DFT results

* orthorhombic Hf4Al3 in Cmmm, #65, Zn_Al defect, 1 in 12: DFT (PBE) density of states within about 0.4 eV of the Fermi energy 0.488 states/eV per atom
* Hf2PSeSCl, 2D slab: DFT (PBEsol) (remark: doubtful) electron affinity χ 5.1 eV
* Li2TaNbO6 in R3, neutral Nb-on-Li antisite (site 1 of 2), 40-atom cell, from the pure elements: DFT (PBE) formation energy 2.6 eV
* rhombohedral InAlN2 in R3m, #160, (11-20) face, 6.7 Å film: DFT (PBE) computed Eg 1.0 eV; vs expt.: Al0.5In0.5N (alloy, wurtzite, P63mc): optical gap 2.56 eV (film, sputtered on sapphire, degenerate n-type 10^20-10^21 cm-3, Burstein-Moss shifted)
* TiNbGa2 in Pmmm, (110) surface, 11.4 Å film: DFT (r2SCAN) (remark: doubtful: it includes the strain energy of another functional's geometry) surface energy 1.7 J/m^2
* orthorhombic MgCdSSe in Pmm2, #25, S_Se^0 defect, 32-atom cell, from the pure elements: DFT (r2SCAN) formation energy -0.3 eV
* monoclinic BiSb3SeTe5 in Cm, #8, Bi_Sb^0 defect (site 3 of 3), 30-atom cell, from the pure elements: PBE+D3(BJ) formation energy -0.3 eV
* tetragonal YScPt2Bi2 in P-4m2, #115: DFT (r2SCAN) lattice constant a 4.665 angstrom, c 6.602 angstrom
* tetragonal Ni3IrGe2Si2 in I4mm, #107, Ir_Ni^0 defect (next to 4 Ge and 2 Si), 32-atom cell, from the pure elements: DFT (PBE) formation energy 0.1 eV
* B20 nickel monosilicide, (001) face, 6.7 Å film: DFT (PBEsol) density of states within about 0.2 eV of the Fermi energy 0.379 states/eV per atom
* CsLuS2 in P63/mmc, (11-20) surface, 5.9 Å film: DFT (PBEsol) ionization energy 3.8 eV
* monoclinic Hf2Zr2Si4Se3S in Cm, #8, Ni_Si defect, 1 in 16: DFT-LDA (remark: doubtful: it includes the strain energy of another functional's geometry) substitution energy E_sub 1.5 eV
* zinc-blende cuprous chloride in F-43m, #216, (110) face, 7.5 Å film: DFT (PBEsol) ionization energy 5.3 eV
* hexagonal HfRhGe in P-62m, #189: DFT (PBEsol) lattice constant a 6.550 angstrom, c 3.890 angstrom, calculated density 12.20 g/cm^3, mean nearest-neighbor separation 2.597 angstrom, mean bond length at the Ge site for 9-fold coordination 2.655 angstrom; vs expt.: a = 6.591, c = 3.882 Å (X-ray powder diffraction)
* hexagonal MoPH in P-6m2, #187: DFT (PBE) V/N 11 A^3/atom
* CsCl-type BeCo, (110) face, 11.0 Å film: DFT (PBEsol) net magnetic moment μ 0.3 μ_B/atom